Calculated properties

When Sb2S3 (Pnma) is measured, the formation enthalpy is -35.7 kcal/mol (291 K). With BEEF-vdW, we obtain for stibnite Sb2S3 (Pnma) a formation energy of -0.28 eV/atom.
Calculations on BaNiF4 (Cmc21) with revPBE yield a formation energy of -2.71 eV/atom.
With r2SCANh, we obtain for Nb3Br8 (R-3m) a formation energy of -1.17 eV/atom.
As measured, HfB2 (P6/mmm) has a formation enthalpy of -80 kcal/mol, or -1.16 eV/atom (298 K). With r2SCAN+rVV10, corrected for spin-orbit coupling, we obtain for AlB2-type HfB2 (P6/mmm) a formation energy of -1.09 eV/atom.
Calculations on Mn2BaAs2 (I4/mmm, no. 139) with r2SCAN yield a formation energy of -0.98 eV/atom.
Calculations on chalcopyrite AgInS2 (I-42d) with r2SCAN yield a formation energy of -0.58 eV/atom.
With r2SCAN+U, we obtain for cubic perovskite KMnF3 (Pm-3m) a formation energy of -3.04 eV/atom.
Calculations on Ag5CsTe3 (P42/mnm, no. 136) with revPBE+D3 yield a formation energy of -0.20 eV/atom.
Calculations on CaMn2O4 (Pbcm) with r2SCAN+rVV10 yield a formation energy of -2.56 eV/atom.
Experimentally, CdSiAs2 (I-42d) has a formation enthalpy of -74.5 kJ/mol, or -0.193 eV/atom. With MS2, we obtain for chalcopyrite CdSiAs2 a formation energy of -0.12 eV/atom.
With AM05, we obtain for Pt3Ta (P21/m, no. 11) a formation energy of -0.74 eV/atom.
When Pb2O3 (P21/c) is measured, the formation enthalpy is -491.7 kJ/mol (298 K). Calculations on Pb2O3 (P21/c) with vdW-DF3-opt2 yield a formation energy of -1.10 eV/atom.
Measurements on LaS (Fm-3m) find a formation enthalpy of -472.4 kJ/mol (cubic, 298 K). With vdW-DF2, we obtain for rock-salt LaS (Fm-3m) a formation energy of -2.26 eV/atom.
Calculations on EuLiPSe4 (Ama2, no. 40) with r2SCAN yield a formation energy of -1.05 eV/atom.
With vdW-DF-cx, we obtain for NaInTe2O6 (Pbca, no. 61) a formation energy of -1.39 eV/atom.
Calculations on spinel Cr2CdO4 with PBE yield a formation energy of -1.73 eV/atom.
Calculations on Ti2Na2Sb2O (I4/mmm, no. 139) with r2SCAN+D4 yield a formation energy of -1.26 eV/atom.
With optB88-vdW, we obtain for cristobalite-type BPO4 (I-4, no. 82) a formation energy of -2.43 eV/atom.
Experiment gives BaCO3 (Pnma) a formation enthalpy of -1218.8 kJ/mol (298 K). Calculations on witherite (BaCO3) (Pnma, no. 62) with BLYP yield a formation energy of -2.32 eV/atom.
Calculations on VNaSi2O6 (C2/c, no. 15) with r2SCAN0 yield a formation energy of -3.03 eV/atom.
With revPBE, we obtain for CuSr2O2Br2 (I4/mmm, no. 139) (remark: it relaxed far from the starting structure) a formation energy of -1.84 eV/atom.
As measured, NaBO2 (R-3c) has a formation enthalpy of -977 kJ/mol (298 K). Calculations on NaBO2 (R-3c, no. 167) with PBE+D3 yield a formation energy of -2.30 eV/atom.
As measured, Sn3Ce (Pm-3m) has a formation enthalpy of -234.4 kJ/mol, or -0.6073 eV/atom (powder, direct calorimetry). Calculations on Sn3Ce (Pm-3m, no. 221) with AM05 yield a formation energy of -0.59 eV/atom.
Calculations on BiTaO4 (Pnna) with BEEF-vdW yield a formation energy of -2.24 eV/atom.